{"formula": "RbCsI₂Se₆", "sg": "Pm", "xc": "HSE06", "theoretical minimum direct band gap [eV]": 0.830}
{"formula": "zircon-type HfSiO₄", "xc": "r2SCAN", "atomic volume [Å3/atom]": 11, "expt.": "volume 10.73 Å³/atom (diffraction)"}